DFT results

crystal & space group & method & result & experiment \\
\hline
HgTe & Pm-3n & HSE06 hybrid DFT & computed E$_{gap}$ 0.0 eV & HgTe (phase not stated): band gap = 0.0 eV (zero-gap material) \\
Co2 Mg3 Rb1 Tl6 & #191 & r2SCAN meta-GGA & average volume per atom 24 A^3/atom & - \\
Cl1 F1 & #8 & r²SCAN+rVV10 & magnetization M 0.0 μ_B/atom & - \\
O4 Si1 Ti1 & #186 & r2SCAN meta-GGA & ρ$_{calc}$ 1.89 g/cm³; energy relative to competing phases 84 meV atom⁻¹; crystal binding energy relative to isolated atoms 6.54 eV/atom & - \\
As3 Rb1 Zn4 & #123 & r²SCAN+rVV10 & shear modulus μ 24 GPa; E-modulus 60 GPa & - \\
L21 Mn$_{2}$VAl & - & DFT (PBE) & average volume per atom 12 A^3/atom & - \\
Cl12 Mn1 Mo2 & #148 & r²SCAN+U+rVV10 & max. atomic moment 4.46 μB; magnetisation μ$_{0M}$ 0.00 T; E(lowest non-FM order) − E(FM) -2.6 meV per magnetic atom & - \\
Mg2ScRuO6 & P1 & r2SCAN meta-GGA & ρ$_{calc}$ 4.50 g/cm³; energy relative to competing phases 21 meV atom⁻¹; crystal binding energy relative to isolated atoms 5.60 eV/atom & - \\
Cs2 N4 W1 Zr1 & #82 & HSE06 hybrid DFT & computed E$_{gap}$ 3.0 eV & - \\
Al3 Co8 Mn5 & #12 & r2SCAN meta-GGA & formation energy -0.3 eV/atom & - \\
YMnSi & I4/mmm & r2SCAN meta-GGA & average volume per atom 19 A^3/atom & - \\
NaFeO2 & P3121 & DFT (PBE) & max. atomic moment 3.16 μB; magnetisation μ$_{0M}$ 0.00 T; E(lowest non-FM order) − E(FM) -681 meV per magnetic atom & NaFeO2 (R-3m): saturation moment per atom = 1.25 μB (in a saturating field, pulsed-field magnetization to 25 T); NaFeO2 (β, Pna21): ordered moment = 4.2 μB (for Fe, 290 K) \\
Ca1 Se4 Ti2 & #12 & r2SCAN meta-GGA & max. atomic moment 0.81 μB; magnetisation μ$_{0M}$ 0.14 T; magnitude of the spin polarisation P at the Fermi energy 99 %; E(lowest non-FM order) − E(FM) 0.0 meV per magnetic atom & - \\
Cl1 Rh1 Se1 & #186 & HSE06 hybrid DFT & computed E$_{gap}$ 2.2 eV & band gap = 1.4 eV (powder, 295 K, transmission EELS onset) \\
Cr2 Na1 O4 & #74 & r²SCAN+U & formation energy -2.1 eV/atom & - \\
CaFe7O12 & Immm & r²SCAN+U & ρ$_{calc}$ 4.99 g/cm³; energy relative to competing phases 130 meV atom⁻¹ & - \\
Hg1 P2 & #186 & optB86b-vdW & ρ$_{calc}$ 6.32 g/cm³ & - \\
Ba1 La1 O4 Sc1 & #36 & DFT (PBE) & formation energy -3.2 eV/atom & - \\
Cu1 Gd1 Ge1 & #194 & r2SCAN meta-GGA & formation energy -0.7 eV/atom & - \\
Cs1 I4 Mo1 & #12 & r²SCAN+rVV10 & formation energy -0.8 eV/atom & - \\
Li1 N2 Na1 Zn2 & #115 & r2SCAN meta-GGA & average volume per atom 11 A^3/atom & - \\
Cl7 Nb1 S1 Th1 & #2 & HSE06 hybrid DFT & computed minimum vertical gap between the valence and conduction bands 2.71 eV & - \\
Bi4 F1 La4 O3 S8 & #121 & r²SCAN+rVV10 & magnetization M 0.0 μ_B/atom & - \\
Co3 Cu5 O8 & #166 & r2SCAN meta-GGA & average volume per atom 10 A^3/atom & - \\